First-principles data

formula & symmetry & system & functional & remark & result & experimental value \\
\hline
cubic MgInNb$_6$ & Pm$\bar{3}$ & 1 + 1 superlattice & GGA-PBEsol & - & cell volume per atom 18.0 Å³ per atom & - \\
tetragonal CaLa & P4/mmm & 1 + 1 superlattice & PBE+D3 & - & cell volume per atom 37.7 Å³ per atom & - \\
orthorhombic TiPtSi$_2$ & Pmn2$_1$ & - & LAK & - & electronic density of states near the Fermi level (within about 0.4 eV) 0.343 states/eV per atom & - \\
ZrTaGe2Si2 & P2 & 2 + 2 superlattice & PET-MAD-S 1.6 (machine-learned potential) & - & formation enthalpy -0.41 eV per atom & - \\
hexagonal BaLaSi$_4$ & P6/mmm & - & PW91 & - & electronic density of states near the Fermi level (within about 0.4 eV) 0.574 states/eV per atom & - \\
TiTaRu2 & P4/mmm & - & LDA & doubtful: it includes the strain energy of another functional's geometry & formation enthalpy -0.51 eV per atom & - \\
tetragonal ordered Nb$_3$Al$_{0.5}$Ga$_{0.5}$ & P$\bar{4}$m2 & 2 + 2 superlattice & GGA-PBEsol & - & cell volume per atom 16.8 Å³ per atom & - \\
ordered In$_{0.5}$Ga$_{0.5}$Te & - & 2D slab, two layers, parallel, Te over a hollow & PBE+D3(BJ) & doubtful & electron affinity (EA) 3.96 eV & - \\
MnS2 & - & sheet, two layers, parallel, S over Mn & PBE+D3(BJ) & - & work function Φ 5.70 eV & - \\
tetragonal AlInB$_2$Sb$_4$ & P$\bar{4}$m2 & 1 + 1 superlattice & PET-MAD-S 1.6 (machine-learned potential) & - & formation enthalpy 0.25 eV per atom & - \\
orthorhombic Zr$_2$Mo & Fmmm & - & r²SCAN & - & electronic density of states near the Fermi level (within about 0.4 eV) 1.190 states/eV per atom & - \\
monoclinic Ge4SSeTe2 & Pm & - & rev-vdW-DF2 & - & average nearest-neighbor distance around Ge (CN = 3) 2.666 Å & - \\
hafnium diselenide (HfSe$_2$) & - & 2D slab & r²SCAN & - & electron affinity (EA) 4.96 eV & - \\
AlGaP2 & P-4m2 & 1 + 1 superlattice & LAK & - & bulk modulus K 89 GPa & - \\
zinc-blende aluminium phosphide & F$\bar{4}$3m & - & GGA-PBE & - & theoretical density 2.307 g/cm3; avg. NN distance r$_{NN}$ 2.384 Å; unit cell dimension a 5.506 Å; average nearest-neighbor distance around Al (CN = 4) 2.384 Å & density 2.401 g/cm³ (zincblende), a = 5.46 Å (300 K) \\
hexagonal Nb$_2$CN & P$\bar{6}$m2 & 4 + 4 superlattice & GGA-PBE & - & electronic density of states near the Fermi level (within about 0.4 eV) 0.487 states/eV per atom & - \\
Y3SiGeF & P-4m2 & 2 + 2 superlattice & GGA-PBE & - & cell volume per atom 23.8 Å³ per atom & - \\
orthorhombic Au$_2$CuIn & Pmmm & - & r²SCAN & - & electronic density of states near the Fermi level (within about 0.4 eV) 0.275 states/eV per atom & - \\
ordered GaSe$_{0.5}$S$_{0.5}$ & - & 2D slab, two layers, turned 180°, Se over S & PBE+D3(BJ) & - & bilayer binding energy 0.192 J m-2 & - \\
HfS2 & - & sheet, two layers, turned 180°, S over Hf & PET-MAD-S 1.6+D3(BJ) (machine-learned potential) & - & bilayer binding energy 0.312 J m-2 & - \\
platinum(IV) sulfide (PtS$_2$) & - & 2D slab, two layers, parallel, S over a deeper S & PBE+D3(BJ) & - & unit cell dimension a 3.555 Å; avg. NN distance r$_{NN}$ 2.388 Å; z$_{max}$ − z$_{min}$ of the atomic positions 7.256 Å; centre-to-centre interlayer spacing 4.795 Å & - \\
CsRbBr2 & P4/mmm & 3 + 3 superlattice & r²SCAN & - & average electron effective mass 0.36 m_e & - \\
orthorhombic MnCoPdNi & Pmmm & - & GGA-PBEsol & - & theoretical density 9.678 g/cm3; avg. NN distance r$_{NN}$ 2.552 Å; unit cell dimension a 3.602 Å; cell length b 3.616 Å; c 3.675 Å; average nearest-neighbor distance around Mn (CN = 12) 2.568 Å & - \\
tantalum(IV) sulfide (TaS$_2$) & - & 2D slab & LDA & - & work function Φ 5.30 eV & - \\
PbHgSTe & P3m1 & - & GGA-PBE & - & formation enthalpy -0.15 eV per atom & - \\
gold (Au) & - & - & PW91 & - & cell volume per atom 18.2 Å³ per atom & volume 16.96 Å³/atom (diffraction) \\
Bi2SeTe2 & - & sheet, two layers, parallel, Te over Se & LDA & - & electron affinity (EA) 4.88 eV & - \\
MoGeSi & Cmmm & - & WC & doubtful: it includes the strain energy of another functional's geometry & formation enthalpy -0.37 eV per atom & - \\
trigonal CoPt$_2$Cu$_3$ & P3m1 & - & MACE-MPA-0 (machine-learned potential) & - & C$_{44}$ 56.63 GPa; maximum zone-centre vibrational frequency of the computational cell 236.8 cm⁻¹; VRH Poisson's ratio 0.329; longitudinal sound velocity v$_l$ (polycrystalline) 4.579 km/s; speed of sound (shear waves, polycrystal) 2.311 km/s; Θ$_D$ (elastic) 324.7 K & - \\
rhombohedral BaCaNCl & R3m & - & PET-MAD-S 1.6+D3(BJ) (machine-learned potential) & - & cell volume per atom 22.6 Å³ per atom & - \\
hexagonal InGaO3 & P63/mmc & - & GGA-PBEsol & - & m$_h$* (harmonic average over directions) 1.549 m_e & - \\
In4Sb3P & P-43m & - & r²SCAN & - & cell volume per atom 32.6 Å³ per atom & - \\